First-principles data

Task: estimate the DFT-PBEsol result for ordered In0.5Ga0.25Al0.25Sb in Cm, #8.
Answer: bulk modulus B0 46 GPa

Q: What does DFT (LDA) give for Li8TiO6 in P63cm, #185?
A: The bulk modulus B0 is 85 GPa.

Q: What does DFT (LDA) give for SnPb3Te4 in Pm-3m, #221?
A: The bulk modulus B0 is 49 GPa.

Q: What does DFT-PBE give for ordered In0.5Al0.5N in P3m1, #156?
A: The bulk modulus B0 is 150 GPa.

Task: estimate the PET-OMat-S (machine-learned potential) result for FePd3Co3Al in P-4m2, #115.
Answer: bulk modulus B0 143 GPa

Task: estimate the DFT (LDA) result for In4GaAlAs6 in P3m1.
Answer: bulk modulus B0 64 GPa

Q: What does DFT-PBEsol give for metallic silver (Ag)?
A: The bulk modulus B0 is 119 GPa.
Experiment gives it a bulk modulus of 103.6 GPa.

Q: What does DFT-PBEsol give for ordered Sn0.25Si0.75 in P3m1, #156?
A: The bulk modulus B0 is 74 GPa.

Q: What does EAM (force field) give for CoAg3 in Pmm2, #25?
A: The bulk modulus B0 is 117 GPa.

Q: What does SevenNet-l3i5 (machine-learned potential) give for wurtzite cadmium monosulfide in P63mc, #186?
A: The bulk modulus B0 is 53 GPa.
Experiment gives it a bulk modulus of 60.7 GPa.

Q: What does MACE-MPA-0 (machine-learned potential) give for GaAl6As6P in R3m, #160?
A: The bulk modulus B0 is 84 GPa.

Q: What does CHGNet 0.3.0 (machine-learned potential) give for CuAu-ordered GaAlAs2 in P-4m2?
A: The bulk modulus B0 is 52 GPa.

Q: What does SevenNet-0 (machine-learned potential) give for magnesium wolframate (MgWO4) in Cmcm, #63?
A: The bulk modulus B0 is 48 GPa.
As measured, MgWO4 (wolframite, P2/c) has a bulk modulus of 160 GPa (powder, high-pressure x-ray diffraction).

Q: What does Stillinger-Weber (force field) give for HgZn2Te3 in P63mc, #186?
A: The bulk modulus B0 is 49 GPa.

Q: What does DFT (LDA) give for WSnSe4 in P-6m2, #187?
A: The bulk modulus B0 is 57 GPa.

Task: estimate the MACE-MPA-0 (machine-learned potential) result for Al3PAs2 in P3m1, #156.
Answer: bulk modulus B0 88 GPa

Q: What does SevenNet-l3i5 (machine-learned potential) give for CuCr4VS8 in F-43m, #216 (remark: not the ground state)?
A: The bulk modulus B0 is 90 GPa.

Q: What does SevenNet-0 (machine-learned potential) give for RhNiAl2 in P4/mmm, #123?
A: The bulk modulus B0 is 178 GPa.

Q: What does PET-MAD-S 1.6 (machine-learned potential) give for Ag3Sb in Pm-3m?
A: The bulk modulus B0 is 100 GPa.

Task: estimate the DFT-PBEsol result for B2 AlCo in Pm-3m, #221.
Answer: bulk modulus B0 194 GPa
Experiment gives it a bulk modulus of 162 GPa.

Task: estimate the DFT-PBEsol result for AgTlTe in Pnma, #62.
Answer: bulk modulus B0 46 GPa

Task: estimate the GFN1-xTB (tight binding) result for Pt7Li in Fm-3m, #225.
Answer: bulk modulus B0 177 GPa

Task: estimate the vdW-DF result for CuAu-I ordered In0.5Ga0.5As.
Answer: bulk modulus B0 46 GPa

Q: What does GFN1-xTB (tight binding) give for GaB3P4 in P-43m, #215?
A: The bulk modulus B0 is 124 GPa.